Calculated properties

Formula  Symmetry  Case  Functional  Remark  Result  experiment
hexagonal lanthanum oxysulphide  -  (0001) plane strained biaxially by +0.75%  PBE0  -  theoretical lowest direct bandgap 5.242 eV  -
Cu6 Mo1 S8 Sn1  Pm, monoclinic  -  GGA-PBEsol  -  ΔEf -0.38 eV/atom  -
wurtzite InP  P63mc  -  WC  -  theoretical band gap 0.37 eV  InP (P63mc): band gap = 1.42 eV (nanostructure, 300 K, photoluminescence)
InGa3S4  P3m1  -  PBE+D3(BJ)  -  mh* (harmonic average over directions) 0.379 m_e  -
Al6 Cu1 Rh1  P-6m2, hexagonal  external pressure of 2.5 GPa  GGA-PBEsol  -  unit-cell parameter a 4.276 angstrom; c 7.526 angstrom; crystallographic density Dx 4.575 g/cc; ⟨dNN⟩ 2.462 angstrom  -
C1 Na4 S6 Si1  C2, monoclinic  -  GGA-PBE  -  V/N 22.8 Å^3/atom  -
BaPbHf2O6  Pmm2  +2.4% uniaxial strain along [001], other dimensions held  MACE-MPA-0+D3(BJ) (machine-learned potential)  -  strain energy Es 6.540 meV atom⁻¹; σ (uniaxial, tension positive) 5.527 GPa  -
Mg1 O6 Zn5  Cm, monoclinic  -  rigid-ion Morse (force field)  without LO-TO splitting  highest-frequency Γ mode without LO–TO splitting 668 cm^-1  -
Hf2 Mo1 N3  I4/mmm, tetragonal  -  GGA-PBE  -  V/N 11.3 Å^3/atom  -
Be1 Hg1 Te4 Zn2  C2, monoclinic  -  GGA-PBEsol  -  minimum distance from Hg to its nearest neighbors 2.775 angstrom; longest Hg–neighbour distance in the first coordination sphere 2.788 angstrom  -
Ag1 Au2 In1 Sn4  P2/m, monoclinic  -  LAK  -  N(E) within ~0.2 eV of EF 0.405 states/eV per atom  -
Si4 V1 W3  Pmm2, orthorhombic  -  PET-OMAD-S (machine-learned potential)  -  modulus of rigidity (Hill average) 90.31 GPa; Hill-averaged Young's modulus 236.2 GPa  -
titania  P3_121, trigonal  -1% strain applied along the [0001] axis  WC  doubtful: the cells may differ in a second way, such as a distortion that only some of them made, so their differences needn't come from the stated change  electron effective mass 1.50 m_e  unstrained TiO2 (anatase, I41/amd): electron mass = 1 m_e (approximate)
Fe1 Nb1 P1  F-43m, cubic  -  GGA-PBEsol  -  lowest optical phonon frequency at Γ (imaginary shown as negative) 296.8 cm^-1; ne − no 0.000  -
Bi2 Ge1 S2 Te2  -  2D slab, +1.6% in-plane uniaxial strain perpendicular to the shortest lattice vector  GGA-PBEsol  -  lowest optical phonon frequency at Γ (imaginary shown as negative) 36.76 cm^-1  -
ordered Si3.5Ge1.5C2  Cm, monoclinic  +3% strain applied along the [001] axis  r²SCAN  -  N(E) within ~0.4 eV of EF 0.122 states/eV per atom  -